Task: estimate the GGA-PBE result for face-centered cubic iridium.
Answer: volume 14.5 Å³/atom
As measured, it has a volume of 14.15 Å³/atom (diffraction).

Task: estimate the optB86b-vdW result for zincblende SiGe (F4̄3m).
Answer: volume 22.0 Å³/atom

Task: estimate the MS2 result for substitutional O on the N site (ON) in molybdenum mononitride (P6₃/mmc) (25% O doping).
Answer: density of states within about 0.4 eV of the Fermi level 0.539 states/eV per atom

Task: estimate the GGA-PBE result for substitutional N on the C site (NC) (site 1 of 5) in silicon carbide (P3m1) (sublattice concentration 1/20) (remark: doubtful).
Answer: net spin moment of the cell 0.152 μB and largest spin moment on one atom 0.005 μB

Task: estimate the GGA-PBE result for the (112̄0) facet of barium strontium fluoride (BaSrF₄) (R3̄m) (8.6 Å slab).
Answer: surface energy 0.42 J/m2

Q: What does DFT-LDA give for the beta-tin nitride (0001) surface (3.4 Å slab)?
A: The electron affinity is 5.20 eV.

Q: What does HSEsol give for a (100) surface slab of barium tin lead oxide (Ba₂SnPbO₆) (about 9 Å thick, with selenium in place of the outermost oxygen)?
A: The calculated smallest direct gap is 0.651 eV.

Task: estimate the GGA-PBE result for substitutional B on the Si site (BSi) in Hf₂SnSiO₈ (I4̄m2) (sublattice concentration 1/4).
Answer: lattice constant a 6.741 Å, lattice constant c 6.431 Å, mean distance from the doped site to its 4 nearest neighbours 1.497 Å and change in volume per atom -0.737 %

Q: What does rev-vdW-DF2 give for the (0 1 0) facet of hafnium tantalum niobium carbide (HfTaNbC₃) (Imm2) (6.7 Å slab)?
A: The work function is 3.58 eV.

Task: estimate the GGA-PBE result for a nanosheet of Hf₂Pt₂SeS₃Te₄ (remark: doubtful).
Answer: work function 4.43 eV

Task: estimate the GGA-PBE result for the Al₆As₅P (0 1 0) surface (Cm) (18.1 Å slab).
Answer: surface energy 0.72 J/m2

Task: estimate the MACE-MPA-0 (machine-learned potential) result for indium gallium antimonide (In₄GaSb₅) (Imm2).
Answer: bulk modulus 42 GPa

Task: estimate the SevenNet-0+D3(BJ) (machine-learned potential) result for a neutral vacant S site (VS) (4-fold site) in a sheet of titanium trisulfide (supercell of 32 atoms, under sulfur-rich conditions).
Answer: formation energy 1.39 eV

Task: estimate the GGA-PBE result for the half-Heusler TaCoSb (1 1 0) surface (8.4 Å slab).
Answer: mean distance to the nearest neighbour 2.482 Å, distance between the film's outermost nuclei 6.843 Å and shortest distance between two atoms 2.393 Å

Q: What does GGA-PBE give for the (101̄0) facet of zirconium titanium nitride (ZrTiN₂) (R3̄m) (4.5 Å slab)?
A: The mean distance to the nearest neighbour is 2.003 Å, the distance between the film's outermost nuclei is 3.419 Å and the shortest distance between two atoms is 1.899 Å.

Task: estimate the GFN1-xTB (tight binding) result for substitutional As on the S site (AsS) (site 3 of 4) in molybdenum rhenium sulfide (Mo₃ReS₈) (Pmm2) (6.25% As doping) (remark: doubtful: it relaxed to a cell whose proportions differ from the given one's by over 8%).
Answer: density of states within about 0.4 eV of the Fermi level 0.203 states/eV per atom

Q: What does GGA-PBEsol give for the (112̄0) facet of gallium aluminum antimonide (GaAl₂Sb₃) (P3m1) (6.6 Å slab) (remark: doubtful: it includes the strain energy of another functional's geometry)?
A: The surface energy is 0.65 J/m2.

Task: estimate the Stillinger-Weber (force field) result for CdHgSTe (R3m).
Answer: elastic constant C44 19.69 GPa, Poisson's ratio (Hill average) 0.321, longitudinal speed of sound in a polycrystal 3.417 km/s, transverse speed of sound in a polycrystal 1.753 km/s and elastic Debye temperature 190.0 K

Q: What does rev-vdW-DF2 give for a neutral S-on-W antisite (site 3 of 3) in NbW3S7Se (P3m1) (36-atom cell, from the pure elements)?
A: The formation energy is 5.27 eV.

Task: estimate the PET-OMAD-S+D3(BJ) (machine-learned potential) result for Ag2AlGaTe4 (I-4).
Answer: formation energy -0.15 eV/atom

Q: What does r2SCAN+rVV10 give for GeBiSbSe4 (R3m)?
A: The hole mass (harmonic mean over directions) is 0.265 m_e.

Q: What does GGA-PBEsol give for a neutral vacant N site (VN) (next to 6 Ho) in holmium scandium nitride (Ho₃ScN₄) (Pm3̄m) (32-atom supercell, referenced to the pure elements) (remark: not the ground state; doubtful: the cells may be in different spin or electronic states, so their differences needn't come from the stated change)?
A: The formation energy is 4.35 eV.

Q: What does PET-OMAD-S (machine-learned potential) give for Cd2Hg2ZnTe5 (R3m)?
A: The shear modulus (Hill average) is 13.93 GPa, the Young's modulus (Hill average) is 37.59 GPa, the elastic constant C11 is 63.75 GPa, the elastic constant C12 is 31.87 GPa, the elastic constant C13 is 27.72 GPa and the elastic constant C33 is 72.06 GPa.

Q: What does r²SCAN give for Ga₃Sb₂P (Cm)?
A: The lattice constant a is 7.225 Å, the lattice constant b is 12.52 Å, the lattice constant c is 4.173 Å, the density is 5.215 g/cm³, the mean distance to the nearest neighbour is 2.464 Å and the mean distance from P to its 4 nearest neighbours is 2.406 Å.

Q: What does GGA-PBEsol give for a neutral Si-on-Ti antisite in ZrTiCoSi2 (I-4m2) (25-atom cell)?
A: The mean outward shift of the defect site's first shell of neighbours is -0.057 Å and the largest shift of a host atom is 0.088 Å.

Task: estimate the PBE+D3(BJ) result for the wurtzite aluminum phosphide (101̄0) surface (P6₃mc) (13.3 Å slab).
Answer: electron affinity 3.81 eV

Task: estimate the GGA-PBEsol result for the fcc aluminum (0 0 1) surface (10.0 Å slab) (remark: doubtful).
Answer: density of states within about 0.2 eV of the Fermi level 0.435 states/eV per atom

Q: What does revPBE give for the intermetallic PtNiAl₂ (1 1 0) surface (P4/mmm) (10.5 Å slab)?
A: The density of states within about 0.2 eV of the Fermi level is 0.407 states/eV per atom.

Q: What does r²SCAN give for InGa5P3As3 (P31m)?
A: The calculated band gap is 0.79 eV.

Task: estimate the GGA-PBE result for the intermetallic W₃Ag (0 1 0) surface (Cmmm) (4.4 Å slab).
Answer: work function 4.50 eV

Task: estimate the DFT-LDA result for a sheet of MoSTe (P-3m1) (1 layer).
Answer: formation energy -0.60 eV/atom

Task: estimate the GGA-PBEsol result for Al₂In₂AsSb₃ (Cmm2).
Answer: mean distance from In to its 4 nearest neighbours 2.760 Å